Calculated properties

We ran Boltzmann equation in the hybrid HSE06 on Ba2ZnWO6 [Fm-3m] (temperature: 300) and found that its orientationally averaged κph at room temperature from the BTE with HSE06 force constants is 3.98 W/m·K, its HSE06 Boltzmann-transport lattice thermal conductivity κl along the poorest-conducting direction at room temperature is 3.98 W/m·K, its κL,max/κL,min at room temperature (HSE06, BTE) is 1.00, its average phonon linewidth-to-frequency ratio at room temperature from the Boltzmann transport equation with HSE06 is 2.55 % and its relative coherence contribution to the lattice thermal conductivity at room temperature (BTE, HSE06) is 8.99 %.
When Na₃NiO₃ [#2] (temperature: 300) is calculated with Boltzmann equation in the hybrid HSE06 (remark: without scattering by spins), the orientationally averaged κph at room temperature from the BTE with HSE06 force constants is 2.54 W/m·K, the HSE06 Boltzmann-transport lattice thermal conductivity κl along the poorest-conducting direction at room temperature is 2.21 W/m·K and the κL,max/κL,min at room temperature (HSE06, BTE) is 1.29.
When MgSb2Se4 [C2/m] (temperature: 300) is calculated with Boltzmann equation in the hybrid HSE06+D3, the orientationally averaged κph at room temperature from the BTE with HSE06 force constants is 1.88 W/m·K, the HSE06 Boltzmann-transport lattice thermal conductivity κl along the poorest-conducting direction at room temperature is 0.82 W/m·K, the κL,max/κL,min at room temperature (HSE06, BTE) is 4.01, the average phonon linewidth-to-frequency ratio at room temperature from the Boltzmann transport equation with HSE06 is 2.68 % and the relative coherence contribution to the lattice thermal conductivity at room temperature (BTE, HSE06) is 9.53 %.
When AgMg₂InS₄ [#121] (temperature: 300) is calculated with Boltzmann equation in the hybrid HSE06, the orientationally averaged κph at room temperature from the BTE with HSE06 force constants is 3.68 W/m·K, the HSE06 Boltzmann-transport lattice thermal conductivity κl along the poorest-conducting direction at room temperature is 2.90 W/m·K, the κL,max/κL,min at room temperature (HSE06, BTE) is 1.40 and the mean fractional phonon linewidth ⟨Γ/ω⟩ at room temperature from HSE06 is 2.0 %.
When LiGaS2 [Pna21] (temperature: 300) is calculated with Boltzmann equation in the hybrid HSE06, the orientationally averaged κph at room temperature from the BTE with HSE06 force constants is 12.04 W/m·K, the HSE06 Boltzmann-transport lattice thermal conductivity κl along the poorest-conducting direction at room temperature is 10.76 W/m·K, the κL,max/κL,min at room temperature (HSE06, BTE) is 1.26, the average phonon linewidth-to-frequency ratio at room temperature from the Boltzmann transport equation with HSE06 is 0.92 % and the relative coherence contribution to the lattice thermal conductivity at room temperature (BTE, HSE06) is 1.28 %. In experiments on it, the thermal conductivity is 9.108 W/(m K) (along b, 296.7 K, laser flash).
When SrPd3O6 [Cmmm] (temperature: 300) is calculated with Boltzmann equation in the hybrid HSE06, the orientationally averaged κph at room temperature from the BTE with HSE06 force constants is 46.25 W/m·K, the HSE06 Boltzmann-transport lattice thermal conductivity κl along the poorest-conducting direction at room temperature is 42.99 W/m·K, the κL,max/κL,min at room temperature (HSE06, BTE) is 1.22, the average phonon linewidth-to-frequency ratio at room temperature from the Boltzmann transport equation with HSE06 is 0.46 % and the relative coherence contribution to the lattice thermal conductivity at room temperature (BTE, HSE06) is 0.46 %.
When In₂Te₂Se [#9] (temperature: 300) is calculated with Boltzmann equation in the hybrid HSE06, the orientationally averaged κph at room temperature from the BTE with HSE06 force constants is 1.83 W/m·K, the HSE06 Boltzmann-transport lattice thermal conductivity κl along the poorest-conducting direction at room temperature is 1.50 W/m·K, the κL,max/κL,min at room temperature (HSE06, BTE) is 1.54, the average phonon linewidth-to-frequency ratio at room temperature from the Boltzmann transport equation with HSE06 is 1.88 % and the relative coherence contribution to the lattice thermal conductivity at room temperature (BTE, HSE06) is 3.51 %.
We ran Boltzmann equation in the hybrid HSE06 on Hf(SO4)2 [Pnma] (temperature: 300) and found that its orientationally averaged κph at room temperature from the BTE with HSE06 force constants is 1.30 W/m·K, its HSE06 Boltzmann-transport lattice thermal conductivity κl along the poorest-conducting direction at room temperature is 1.13 W/m·K, its κL,max/κL,min at room temperature (HSE06, BTE) is 1.39, its average phonon linewidth-to-frequency ratio at room temperature from the Boltzmann transport equation with HSE06 is 7.36 % and its relative coherence contribution to the lattice thermal conductivity at room temperature (BTE, HSE06) is 41.17 %.